ZrCuSn in Pnma, axes b < a < c
functional: r²SCAN
unit-cell edge length a: 6.697 Å
lattice constant b: 4.329 Å
c-axis lattice parameter: 7.713 Å
measured: a = 6.628 Å (experimental cell quoted from ICSD 190123, on the paper's own axes)

MgCu4Sn in F-43m
functional: r²SCAN
unit-cell edge length a: 6.988 Å
measured: a = 7.044 Å (cubic, ordered Cu2Mg (C15) type, X-ray diffraction)

Pca2_1 Hf₀.₅Zr₀.₅O₂:(Al,Y) with 3.12% Al and 3.12% Y on the cation sublattice and 1.56% charge-compensating V_O on the O sublattice, no applied stress, one SQS realization with cell contents Hf₁₅Zr₁₅AlYO₆₃
functional: PBEsol
remark: not checked against measurements
cell parameter a: 5.246 Å
b: 5.043 Å
c-axis lattice parameter: 5.073 Å

alpha-ThSi2-type lanthanum disilicide in #141
functional: PBEsol
unit-cell edge length a: 4.2625 Å
c-axis lattice parameter: 13.8692 Å
measured: a = 4.28 Å (ThSi2 type)

AlN:B (6.25 cat%), layered hexagonal structure with the layers fixed flat, no applied stress, one SQS realization with cell contents Al₄₅B₃N₄₈
functional: LDA
remark: not checked against measurements
cell parameter a: 3.214 Å
c-axis lattice parameter: 4.195 Å

zinc blende GaN with Mg on 4.17% of the cation sites and Ti on 4.17% of the cation sites, stress-free, one quasi-random Ga44Mg2Ti2N48 cell
functional: LDA
remark: not checked against measurements
cell parameter a: 4.469 Å

polar orthorhombic Hf₀.₅Zr₀.₅O₂ (space group Pca2_1) with 6.25% of the cations replaced by V and 3.12% of the anions replaced by N, no applied stress, one SQS realization with cell contents Hf₁₅Zr₁₅V₂O₆₂N₂
functional: PBEsol
remark: not checked against measurements
cell parameter a: 5.255 Å
b: 5.016 Å
c-axis lattice parameter: 5.047 Å

W in Im-3m, under a constant hydrostatic pressure of 4 GPa
functional: r²SCAN
unit-cell edge length a: 3.154 Å
measured: W (bcc, Im-3m) at ambient pressure: a = 3.165 Å (hydrogen annealed at 1400 C)

MoPt in Pmma, axes b < a < c
functional: r²SCAN
unit-cell edge length a: 4.476 Å
lattice constant b: 2.730 Å
c-axis lattice parameter: 4.952 Å
measured: a = 4.475, b = 2.729, c = 4.914 Å (on the paper's own axes)

B₃CoMo₃ in #63, lattice parameters a < b < c
functional: r²SCAN
unit-cell edge length a: 3.153 Å
lattice constant b: 8.421 Å
c-axis lattice parameter: 10.730 Å

wurtzite GaN with Ca on 8.33% of the cation sites and Zr on 8.33% of the cation sites, (0001) film at 0% biaxial strain, one quasi-random Ga40Ca4Zr4N48 cell
functional: LDA
remark: not checked against measurements
cell parameter a: 3.239 Å
c-axis lattice parameter: 5.184 Å

zinc blende Al0.67Sc0.33N with Ga on 8.33% of the cation sites, stress-free, one quasi-random Al28Sc16Ga4N48 cell
functional: r²SCAN
cell parameter a: 4.548 Å

polar orthorhombic (Pca21) ZrO2 with Lu on 12.5% of the cation sites and Nb on 12.5% of the cation sites, stress-free, one quasi-random Zr24Lu4Nb4O64 cell
functional: PBEsol
remark: not checked against measurements
cell parameter a: 5.258 Å
b: 5.049 Å
c-axis lattice parameter: 5.075 Å

InNi₂Ti₂ in #136
functional: r²SCAN
unit-cell edge length a: 6.888 Å
c-axis lattice parameter: 6.209 Å
measured: a = 6.943, c = 6.232 Å (powder, X-ray diffraction)

Sr/Hf co-substituted wurtzite GaN with cation-site fractions of 4.17% Sr and 4.17% Hf, no applied stress, one SQS realization with cell contents Ga₄₄Sr₂Hf₂N₄₈
functional: r²SCAN
remark: not checked against measurements
cell parameter a: 3.234 Å
c-axis lattice parameter: 5.228 Å

NbAl₃ (niobium trialuminide) in #139, D0₂₂ phase
functional: RPBE
unit-cell edge length a: 3.874 Å
c-axis lattice parameter: 8.680 Å

Gd-doped wurtzite AlN with Gd on 16.7% of cation sites, no applied stress, one SQS realization with cell contents Al₄₀Gd₈N₄₈
functional: LDA
remark: not checked against measurements
cell parameter a: 3.208 Å
c-axis lattice parameter: 5.061 Å

Sc-substituted AlN in the rocksalt structure (Sc cation-site fraction 25%), no applied stress, one SQS realization with cell contents Al₃₆Sc₁₂N₄₈
functional: LDA
cell parameter a: 4.136 Å

sphalerite-type ZnO with Be occupying 25% of the cation sublattice, no applied stress, one SQS realization with cell contents Zn₃₆Be₁₂O₄₈
functional: r2SCAN+rVV10
remark: not checked against measurements
cell parameter a: 4.344 Å

h-AlN (layers fixed flat) with 50% Sc on the cation sublattice in fully substituted c-axis columns, Al₂₄Sc₂₄N₄₈ supercell, cell shape and volume relaxed to zero stress
functional: PBEsol
cell parameter a: 3.489 Å
c-axis lattice parameter: 4.361 Å

B3-type Al₀.₇₅Sc₀.₂₅N:Zr with cation-site occupancies of 6.25% Zr and 2.08% compensating vacancies, no applied stress, one SQS realization with cell contents Al₃₂Sc₁₂Zr₃N₄₈
functional: PBEsol
remark: not checked against measurements
cell parameter a: 4.538 Å

sphalerite-type AlN with Yb occupying 25% of the cation sublattice, no applied stress, one SQS realization with cell contents Al₃₆Yb₁₂N₄₈
functional: LDA
remark: not checked against measurements
cell parameter a: 4.524 Å

Mg-doped wurtzite ZnO (25% of cations replaced), dopants in full columns along [0001], Zn₃₆Mg₁₂O₄₈ supercell, cell shape and volume relaxed to zero stress
functional: LDA
remark: not checked against measurements
cell parameter a: 3.200 Å
c-axis lattice parameter: 5.128 Å

polar orthorhombic ZrO₂ (space group Pca2_1) with 3.12% of the cations replaced by Ta and 1.56% of the anions replaced by N, no applied stress, one SQS realization with cell contents Zr₃₁TaO₆₃N
functional: LDA
remark: not checked against measurements
cell parameter a: 5.210 Å
b: 5.011 Å
c-axis lattice parameter: 5.029 Å